Computed values

- Ga5AlSb6 (P31m, #157): PET-OMat-S (machine-learned potential) softest optical mode frequency at q = 0 (negative if unstable) 41.78 cm⁻¹
- ScBiAl2O6 (P-3m1, #164): DFT-PBE hole effective mass mh* harmonically averaged over directions 1.256 m0
- PtNi5 (P2/m, #10), ε = +2.25% along [010], all other strain components zero: optB88-vdW calculated E_gap 0.00 eV
- rhombohedral FeF3 (R-3c), +1.5% biaxial strain in the (0001) plane: DFT (r2SCAN) largest atomic spin magnetic moment 4.198 μB; vs measured: unstrained FeF3 (rhombohedral, R-3c): ordered moment = 4.45 μB (for Fe, neutron diffraction)
- TiCoNiSi6 (P3m1, #156), [1-100] axis strained uniaxially by +1%: AM05 cell volume per atom 13.9 Å³ per atom
- TaMoN (P4/nmm, #129): DFT-PBEsol cell parameter a 3.068 Å, cell parameter along the c axis 7.752 Å, density 13.24 g/cc, mean NN distance 2.169 Å; vs measured: a = 3.081, c = 7.8 Å (Z phase, filled θ-CuTi type)
- NbMoO5 (Amm2, #38): DFT-PBEsol longest Nb–neighbour distance in the first coordination sphere 2.004 Å
- NaLaGe2O6 (I-42m): MACE-MPA-0 (machine-learned potential) cell volume per atom 11.1 Å³ per atom
- Ag3In3Bi2 (Pm, #6), at 6 GPa: DFT-PBEsol electronic DOS in a window of about ±0.2 eV centered on the Fermi energy 0.359 states/eV per atom
- gamma TiAl: DFT-PBE electronic DOS in a window of about ±0.2 eV centered on the Fermi energy 0.905 states/eV per atom, average Fermi velocity 3.700 10⁵ m/s
- CsRbMn2F10 (Pmc21, #26): PBE+U heat of formation -2.79 eV atom⁻¹
- Mn3Co2Ni7 (P2/m), +1.6% biaxial strain in the (001) plane: DFT (r2SCAN) calculated E_gap 0.00 eV
- Ba3Al2Pb2 (Immm, #71): vdW-DF-C09 cell volume per atom 35.5 Å³ per atom
- Fe3GaBi (R-3m, #166), +1.6% (0001) biaxial strain: PET-OMat-S (machine-learned potential) cell volume per atom 15.9 Å³ per atom
- ZrSi2N4 (P21/m, #11): DFT-PBEsol mean Zr-site bond distance (CN = 4) 2.053 Å
- ordered Ge0.75Si0.25O2 (P2, #3), [100] axis strained uniaxially by +4.5%: mBJ calculated E_gap 3.59 eV
- BaPd2As2 (P4/mmm): MS2 electronic DOS in a window of about ±0.2 eV centered on the Fermi energy 0.352 states/eV per atom
- GaAl2B3N6 (P3m1, #156), strained +1.5% in shear between [11-20] and [1-100]: DFT-PBEsol softest optical mode frequency at q = 0 (negative if unstable) 103.4 cm⁻¹, average high-frequency dielectric constant 5.089, directionally averaged long-wavelength refractive index 2.256
- nitratine (NaNO3), -3% (0001) biaxial strain: PET-MAD-S 1.6 (machine-learned potential) (remark: without LO-TO splitting) highest Γ-point phonon frequency 1377 cm⁻¹; vs measured: NaNO3 (R-3c): highest zone-centre phonon = 1384 cm⁻¹ (powder, film, micro-Raman)
- Mn12Ni9Tl2P6 (Fm-3m): DFT-PBE cell volume per atom 11.8 Å³ per atom
- PtSi (F-43m, #216), at 12 GPa: DFT (r2SCAN) cell volume per atom 18.1 Å³ per atom; vs measured: PtSi (Pnma) at ambient pressure: volume = 14.79 Å³/atom (diffraction)
- Mn6AlGaC2 (P4/mmm), on the lattice of Mn6InGaC2: DFT (r2SCAN) net magnetization 1.78 μB per atom
- 4H-BaRuO3 (P63/mmc, #194): DFT-PBEsol cell volume per atom 13.3 Å³ per atom; vs measured: BaRuO3 (R-3m): volume = 13.78 Å³/atom (diffraction)
- ScTaO4 (C2/c, #15): PBE0 calculated E_gap 6.16 eV
- Ga5AlN6 (R3, #146), [0001] axis strained uniaxially by +0.5%: GFN1-xTB (tight binding) cell volume per atom 12.9 Å³ per atom
- Sn2HfTiO6 (Amm2, #38), [001] axis strained uniaxially by -1.2%: PET-MAD-S 1.6 (machine-learned potential) cell volume per atom 13.5 Å³ per atom
- Cu2O (Pn-3m), -1.2% biaxial strain in the (001) plane: rigid-ion Morse (force field) cell volume per atom 13.0 Å³ per atom; vs measured: unstrained Cu2O (Pn-3m): volume = 12.96 Å³/atom (diffraction)
- ordered Al0.5Ga0.5N (R3m, #160): DFT-PBEsol calculated E_gap 2.64 eV
- orthorhombic SiS2 (Ibam, #72), +2.4% equibiaxial strain in (001), other strain components zero: r2SCAN+D4 softest optical mode frequency at q = 0 (negative if unstable) 64.95 cm⁻¹, average high-frequency dielectric constant 3.669, directionally averaged long-wavelength refractive index 1.915
- Mo2AgTe4 (Fd-3m): revTPSS (remark: doubtful: it includes the strain energy of another functional's geometry) heat of formation 0.16 eV atom⁻¹
- Mg2HgZnO4 (P4mm, #99): DFT-PBE heat of formation -1.62 eV atom⁻¹
- Mo3AlC2 MAX phase, +1.2% (0001) biaxial strain: DFT (r2SCAN) cell volume per atom 12.6 Å³ per atom